rhombohedral Co3CrO8H4 (space group R3) by r2SCAN+rVV10 => formation enthalpy -1.35 eV/atom
orthorhombic Cr2GeAsO8 (space group Imm2) by r²SCAN => formation enthalpy -1.90 eV/atom
rhombohedral HfZrAsTe2 (space group R3m) by r2SCAN+rVV10 => formation enthalpy -1.13 eV/atom
tetragonal NiZnGe (space group I4/mmm) by r²SCAN => formation enthalpy -0.18 eV/atom
trigonal bismuth telluroiodide (BiTeI) (space group P3m1) by vdW-DF3-opt2 => formation enthalpy -0.35 eV/atom; vs measured: formation enthalpy = -82.58 kJ/mol, or -0.2853 eV/atom (298 K, EMF data of Aliev and Babanly 2008)
tetragonal Cs2Zn3S4 (space group P42/mcm) by HSE06 => formation enthalpy -1.07 eV/atom
AgAu2I3 (space group Cmc21) by r2SCAN+rVV10 => formation enthalpy -0.04 eV/atom
monoclinic Cu2Sb2Si2O11 (space group C2/m) by r2SCAN+D4 => formation enthalpy -1.79 eV/atom
tetragonal Ba4CoTi3O11 (space group I4mm) by r²SCAN => formation enthalpy -3.08 eV/atom
orthorhombic TlCaHfF7 (space group Cmcm) by HSE06 => formation enthalpy -3.62 eV/atom
ZrO2 (space group Pnma) by r²SCAN => formation enthalpy -3.60 eV/atom; vs measured: ZrO2 (phase not stated): formation enthalpy = -258.2 kcal/mol (298 K)
monoclinic PaOCl3 (space group C2/m) by r2SCAN+rVV10 => formation enthalpy -2.68 eV/atom
tetragonal potassium tetrabromopalladate(II) (K2PdBr4) (space group P4/mmm) by r2SCAN+rVV10 => formation enthalpy -1.32 eV/atom; vs measured: formation enthalpy = -908.8 kJ/mol, or -1.346 eV/atom
monoclinic HfGeS3 (space group P21/m) by r2SCAN+rVV10 => formation enthalpy -1.20 eV/atom
Li4SrP2 (space group R-3m) by LAK => formation enthalpy -0.93 eV/atom
CsCrCl2F (space group P3121) by r²SCAN => formation enthalpy -2.09 eV/atom
Sr2VN3 (space group C2/c) by r²SCAN => formation enthalpy -1.35 eV/atom
orthorhombic La2OsC2 (space group Pnma) by r²SCAN => formation enthalpy -0.33 eV/atom
tetragonal BeGa2S4 (space group I-4) by HSEsol => formation enthalpy -0.93 eV/atom
tetragonal NaLaCuTe4 (space group P4/nmm) by r²SCAN => formation enthalpy -0.97 eV/atom
rhombohedral KTiF3 (space group R-3m) by r2SCAN+U => formation enthalpy -3.21 eV/atom
tetragonal SrRhPdAs2 (space group I-4m2) by r²SCAN => formation enthalpy -0.80 eV/atom
trigonal ordered Mg0.5Zn0.5Be2N2 (space group P-3m1) by HSEsol => formation enthalpy -0.98 eV/atom
tetragonal Ag2WSe4 (space group I-42m) by vdW-DF-cx => formation enthalpy -0.13 eV/atom
rhombohedral Ta3WC3 (space group R-3m) by r²SCAN => formation enthalpy -0.54 eV/atom
KYBeF6 (space group P21/m) by r²SCAN => formation enthalpy -3.89 eV/atom
CoMnF4 (space group P2) by r2SCAN+U => formation enthalpy -2.62 eV/atom
tetragonal CsIrF4 (space group P4/mbm) by r2SCAN+rVV10 => formation enthalpy -2.10 eV/atom
tetragonal Cs2MgCrF6 (space group P4/mmm) by r2SCAN+U => formation enthalpy -3.15 eV/atom
orthorhombic TlMn2AuTe4 (space group Imma) by r2SCAN+rVV10 => formation enthalpy -0.29 eV/atom
rhombohedral iron(III) fluoride (FeF3) (space group R-3) by r2SCAN+U => formation enthalpy -2.52 eV/atom; vs measured: FeF3 (R-3c): formation enthalpy = -1042 kJ/mol, or -2.7 eV/atom (298 K)
orthorhombic ordered Hf0.5Ti0.5O2 (space group Pnc2), NSP calculation by HSE06 => formation enthalpy -3.39 eV/atom; vs measured: HfTiO4 (orthorhombic alpha-PbO2 type, disordered, Pbcn): formation enthalpy = -2034 kJ/mol, or -3.513 eV/atom (powder, 298 K, oxide-melt solution calorimetry with tabulated oxide enthalpies)